ordered AlSe0.5S0.5 [P6_3mc]
functional: PBE+D3(BJ)
density ρ: 2.978 g/cc
average nearest-neighbor distance: 2.385 Å
cell length a: 3.640 Å
c lattice constant: 16.04 Å
⟨d⟩ from the Al site to its 4 NNs: 2.430 Å

Ni3Sn3In [Cm]
functional: PBE
density ρ: 8.350 g/cc
average nearest-neighbor distance: 2.603 Å
cell length a: 12.40 Å
lattice parameter b: 4.118 Å
c lattice constant: 5.223 Å
conventional unit cell angle β: 105.2 deg

Li2CoNiO4 [I-4m2]
functional: PBEsol
density ρ: 5.092 g/cc
average nearest-neighbor distance: 1.904 Å
cell length a: 3.904 Å
c lattice constant: 8.367 Å
smallest separation between any nickel atom and another atom: 1.882 Å

Al3As2Sb [C222_1]
functional: r2SCAN
density ρ: 3.913 g/cc
average nearest-neighbor distance: 2.500 Å
cell length a: 5.851 Å
lattice parameter b: 17.50 Å
c lattice constant: 5.846 Å

TiWPtAl [P4mm]
functional: PBEsol
density ρ: 12.52 g/cc
average nearest-neighbor distance: 2.676 Å
cell length a: 3.169 Å
c lattice constant: 5.996 Å
⟨d⟩ from the W site to its 14 NNs: 2.870 Å

PtCdAl2 [P-3m1]
functional: PBEsol
density ρ: 7.612 g/cc
average nearest-neighbor distance: 2.565 Å
cell length a: 4.107 Å
c lattice constant: 5.397 Å
⟨d⟩ from the Cd site to its 8 NNs: 2.927 Å

Cu3Au-type ScPt3
functional: PBEsol
density ρ: 16.94 g/cc
average nearest-neighbor distance: 2.795 Å
cell length a: 3.953 Å
⟨d⟩ from the Pt site to its 12 NNs: 2.795 Å
experiment: a = 3.954 Å (diffraction)

RuNi2Co3 [P3m1]
functional: PBE
density ρ: 9.515 g/cc
average nearest-neighbor distance: 2.486 Å
cell length a: 2.562 Å
c lattice constant: 12.13 Å
⟨d⟩ from the Ni site to its 12 NNs: 2.540 Å

Ni6CSi2 [P-62m]
functional: PBEsol
density ρ: 7.847 g/cc
average nearest-neighbor distance: 2.178 Å
cell length a: 6.080 Å
c lattice constant: 2.779 Å
⟨d⟩ from the C site to its 6 NNs: 1.996 Å

TeSe [Cmcm]
functional: PBEsol
density ρ: 6.543 g/cc
average nearest-neighbor distance: 2.946 Å

wurtzite AlSb [P63mc]
functional: PBE
density ρ: 4.084 g/cc
average nearest-neighbor distance: 2.695 Å
cell length a: 4.394 Å
c lattice constant: 7.233 Å
smallest separation between any aluminum atom and another atom: 2.695 Å
experiment: AlSb (sphalerite, F-43m): density 4.218 g/cm³

TiSi5C6 [P3m1]
functional: PBE
density ρ: 3.292 g/cc
average nearest-neighbor distance: 1.907 Å
cell length a: 3.132 Å
c lattice constant: 15.46 Å
⟨d⟩ from the Ti site to its 4 NNs: 2.004 Å

Cs2InScBr6 [Fm-3m]
functional: PBEsol
density ρ: 4.065 g/cc
average nearest-neighbor distance: 2.953 Å
cell length a: 11.39 Å
⟨d⟩ from the Sc site to its 6 NNs: 2.628 Å

AuCu3OS [R3m]
functional: PBE
density ρ: 6.858 g/cc
average nearest-neighbor distance: 1.952 Å

sigma-Ta2Al
functional: PBE
density ρ: 12.55 g/cc
average nearest-neighbor distance: 2.665 Å
cell length a: 9.934 Å
c lattice constant: 5.216 Å
average first-shell bond length around the Ta site: 2.993 Å
experiment: density 12.774 g/cm³ (X-ray), a = 9.828, c = 5.232 Å (Nb2Al type)

NbMoSe3Te [P3m1]
functional: PBE+D3(BJ)
density ρ: 7.133 g/cc
average nearest-neighbor distance: 2.594 Å
cell length a: 3.399 Å
c lattice constant: 25.74 Å
⟨d⟩ from the Nb site to its 6 NNs: 2.632 Å

BiP4TaO10 [Pc]
functional: PBE
density ρ: 4.510 g/cc
average nearest-neighbor distance: 1.684 Å
cell length a: 7.818 Å
lattice parameter b: 10.25 Å
c lattice constant: 6.768 Å
conventional unit cell angle β: 113.8 deg

Nb2O5 (niobia) [Pmmn]
functional: PBEsol
density ρ: 4.547 g/cc
average nearest-neighbor distance: 1.862 Å
cell length a: 3.817 Å
lattice parameter b: 12.90 Å
c lattice constant: 3.943 Å
smallest separation between any niobium atom and another atom: 1.791 Å
experiment: Nb2O5 (phase not stated): density 4.5 g/cm³

SnSi2 [P6/mmm]
functional: PBEsol
density ρ: 4.959 g/cc
average nearest-neighbor distance: 2.638 Å
cell length a: 4.173 Å
c lattice constant: 3.883 Å
smallest separation between any tin atom and another atom: 3.094 Å

Ni3Al (trinickel aluminide) [P-3m1]
functional: PBE
density ρ: 7.242 g/cc
average nearest-neighbor distance: 2.470 Å
cell length a: 2.611 Å
c lattice constant: 7.889 Å
⟨d⟩ from the Ni site to its 12 NNs: 2.550 Å
experiment: Ni3Al (Pm-3m): density 7.41 g/cm³

BaSc2HfO6 [I-42m]
functional: PBEsol
density ρ: 6.593 g/cc
average nearest-neighbor distance: 2.126 Å
cell length a: 5.580 Å
c lattice constant: 8.117 Å
⟨d⟩ from the Sc site to its 6 NNs: 2.091 Å

SiC7 [P-43m]
functional: PBE
density ρ: 3.368 g/cc
average nearest-neighbor distance: 1.634 Å
cell length a: 3.810 Å
⟨d⟩ from the C site to its 4 NNs: 1.636 Å

Ti3PtS8 [R-3m]
functional: PBE
density ρ: 4.147 g/cc
average nearest-neighbor distance: 2.426 Å
cell length a: 6.934 Å
c lattice constant: 17.17 Å
⟨d⟩ from the Ti site to its 6 NNs: 2.440 Å

Ru [Fm-3m]
functional: PBEsol
density ρ: 12.56 g/cc
average nearest-neighbor distance: 2.663 Å
cell length a: 3.767 Å
smallest separation between any ruthenium atom and another atom: 2.663 Å
experiment: Ru (hcp, P63/mmc): density 12.3 g/cm³ (293 K)

TiTe2 (titanium(IV) telluride) [P6_3/mmc]
functional: rev-vdW-DF2
density ρ: 6.110 g/cc
average nearest-neighbor distance: 2.791 Å
cell length a: 3.735 Å
c lattice constant: 13.63 Å
⟨d⟩ from the Ti site to its 6 NNs: 2.791 Å
experiment: TiTe2 (hexagonal, P-3m1): density 6.34 g/cm³

3C-aluminium nitride
functional: PBEsol
density ρ: 3.245 g/cc
average nearest-neighbor distance: 1.896 Å
cell length a: 4.378 Å
⟨d⟩ from the N site to its 4 NNs: 1.896 Å
experiment: a = 4.38 Å (zincblende, metastable polytype); AlN (P63mc): density 3.3 g/cm³ (ceramic, 99% purity)

ordered Si0.5Sn0.5 [P6_3/mmc]
functional: PBEsol
density ρ: 5.572 g/cc
average nearest-neighbor distance: 2.810 Å
cell length a: 3.771 Å
c lattice constant: 7.105 Å
smallest separation between any tin atom and another atom: 2.810 Å

BaO2 (barium dioxide) [I4_1/amd]
functional: PBEsol
density ρ: 3.829 g/cc
cell length a: 4.552 Å
experiment: BaO2 (tetragonal, I4/mmm): density 5.43 g/cm³

Cr2OTeI2 [Pmm2]
functional: r²SCAN+rVV10
density ρ: 5.438 g/cc
average nearest-neighbor distance: 2.478 Å
cell length a: 3.515 Å
lattice parameter b: 5.189 Å
c lattice constant: 8.394 Å
⟨d⟩ from the Te site to its 4 NNs: 2.674 Å

vacancy-ordered double perovskite cesium hexachlorostannate(IV) [Fm-3m]
functional: PBE
density ρ: 3.227 g/cc
average nearest-neighbor distance: 2.768 Å
cell length a: 10.71 Å
average first-shell bond length around the Cl site: 2.475 Å
experiment: a = 10.37 Å (K2PtCl6 type (J1_1))

zinc blende ZnS [F-43m], -0.5% [110] uniaxial strain
functional: PBE
density ρ: 4.018 g/cc
average nearest-neighbor distance: 2.355 Å
smallest first-neighbour distance of sulfur: 2.355 Å
longest S bond length in the first coordination shell: 2.357 Å
mean lateral strain ε_lat: 0.140 %
experiment: unstrained ZnS (β, cubic, F-43m): density 4.102 g/cm³

BaS2 [Cmmm]
functional: r²SCAN+D3(BJ)
density ρ: 3.851 g/cc
average nearest-neighbor distance: 2.484 Å
cell length a: 4.329 Å
lattice parameter b: 9.508 Å
c lattice constant: 4.220 Å
smallest separation between any barium atom and another atom: 3.204 Å
experiment: BaS2 (YbS2 type, C2/c): density 3.84 g/cm³ (single crystal, X-ray density, X-ray diffraction)